Calculated properties

PbSi5 in P3m1 / DFT-LDA / cell volume per atom: 21.9 A^3/atom
nickel antimonide (NiSb) in P63/mmc, #194, wurtzite starting geometry / DFT-LDA / cell volume per atom: 19.7 A^3/atom
ZnSnN2 in R3m / GGA-PBEsol / cell volume per atom: 13.7 A^3/atom
K6ZnS4 in P63mc, +1.5% uniaxial strain along [11-20] / GGA-PBEsol / cell volume per atom: 28.3 A^3/atom
Ge5C3 in Amm2, at 15 GPa / LAK / cell volume per atom: 13.4 A^3/atom
LiNbS3 in R3c, #161, -3% isotropic strain within the (0001) plane / GGA-PBE / cell volume per atom: 18.9 A^3/atom
α-cristobalite SiO2 in P43212, -1% uniaxial strain along [110] / GGA-PBEsol / cell volume per atom: 12.7 A^3/atom; vs observed: unstrained SiO2 (P41212): volume 14.40 Å³/atom (338 K, diffraction)
W4HfCN4 in R3m / MACE-MPA-0 (machine-learned potential) / cell volume per atom: 10.9 A^3/atom
ZrWN2 in P-6m2, #187, pressure: 7.5 GPa / GGA-PBE / cell volume per atom: 10.9 A^3/atom
tin(IV) sulfide (SnS2) in I4/m, #87, -1.5% uniaxial deformation along [001] / GGA-PBEsol / cell volume per atom: 26.5 A^3/atom
manganese(II) sulfide (MnS) in I-4m2, #119 / GGA-PBE / cell volume per atom: 20.7 A^3/atom; vs observed: MnS (F-43m): volume 21.95 Å³/atom (diffraction)
Sn4S5Se2Te in Cm, #8, +1.5% isotropic strain within the (001) plane / GGA-PBEsol / cell volume per atom: 25.7 A^3/atom